How well do first-principles methods describe C24H16S2 (P21/c)?

### Volume
| source | value | notes |
|---|---|---|
| HSE06+D3 | 9.928 Å³/atom | calculated |
| PET-MAD-S 1.6+D3(BJ) (machine-learned potential) | 9.711 Å³/atom | calculated |
| rVV10 | 9.613 Å³/atom | calculated |
| r2SCAN+D3(BJ)-ATM | 9.728 Å³/atom | calculated |
| lab | 10.14 Å³/atom | 293 K, diffraction |